Calculated properties

PBEsol run on rutile germanium(IV) oxide(101) surface [P4₂/mnm], 9.7 Å slab finished: VBM depth below vacuum = 7.37 eV
LDA run on titanium(III) nitride (TiN), neutral Ti vacancy, 32 atoms per supercell finished: near-Fermi-level density of states (DOS, window half-width ≈ 0.4 eV) = 0.418 states/eV per atom
PET-OMat-S (machine-learned potential) run on trigonal Hf₂TiCN₂ [P3̄m1] finished: volume = 11.3 A^3/atom
PBE+D3(BJ) run on monoclinic CdBiO₂Cl [P2₁/m], free-standing 2D crystal, 2-layer finished: E_vac − E_CBM = 4.03 eV
r2SCAN run on α-elemental tin finished: near-Fermi-level density of states (DOS, window half-width ≈ 0.4 eV) = 0.053 states/eV per atom, GH = 25.32 GPa, VRH Young's modulus = 63.62 GPa, stiffness matrix element C11 = 67.48 GPa, stiffness matrix element C12 = 31.55 GPa, stiffness matrix element C44 = 31.86 GPa [experiment: C11 69 GPa (inelastic neutron scattering), C12 29.3 GPa (gray tin), C44 36.2 GPa (semiconducting form); Sn (β, I41/amd): shear modulus 18 GPa, Young's modulus 49.9 GPa (293 K)]
r2SCAN run on rhombohedral Sc₂InGa₂N₅ [R3m], Sn on the Ga site (site 2 of 2), 1 in every 8 substituted finished: length of lattice vector a = 3.160 Å, unit-cell edge length c = 38.32 Å, doped-site bond distance d_avg, averaged over the 6 nearest neighbours = 2.200 Å, atomic volume change ΔΩ/Ω0 = 1.478 %
PBE run on tetrataenite (NiFe) finished: magnetic moment per atom = 1.59 Bohr magnetons per atom [experiment: Fe0.5Ni0.5 (alloy, Fm-3m): saturation moment per atom 1.65 μB (magnetisation)]
PET-OMat-S (machine-learned potential) run on hexagonal Ta₂NbN₃(101̄0) surface [P6̄2c], 4.5 Å slab finished: E_surf = 2.67 J m-2
PBEsol run on WMo2 [Cmcm], (001) surface, 6.7 Å film finished: electron work function = 4.85 eV
MACE-MPA-0+D3(BJ) (machine-learned potential) run on orthorhombic CsCNS(100) surface [Pnma], 11.9 Å slab finished: E_surf = 0.26 J m-2
PBEsol run on hexagonal AuLaO₂ [P6₃/mmc] finished: calculated max. energy gap near EF = 2.447 eV, calculated E_LUMO − E_HOMO = 2.447 eV
PBE run on Ga₂SeS, neutral Se vacancy in a sheet, 36 atoms per supercell (remark: doubtful) finished: E_vac − E_CBM = 4.82 eV
PBEsol run on orthorhombic Ga₄AlP₄As [Imm2] (remark: doubtful) finished: electron effective mass = 0.32 m_e
LDA run on orthorhombic Ga₃PSb₂(100) surface [Imm2], 8.3 Å slab finished: E_vac − E_CBM = 4.20 eV
PBEsol run on Si2GeO6 [C2] finished: static dielectric constant ε0 = 5.2
PBEsol run on Sn2GeSi [R3m], (11-20) surface, 8.6 Å film, hydrogen-capped finished: slab thickness between the outermost non-H nuclei = 6.401 Å, minimum interatomic distance excluding H atoms = 2.389 Å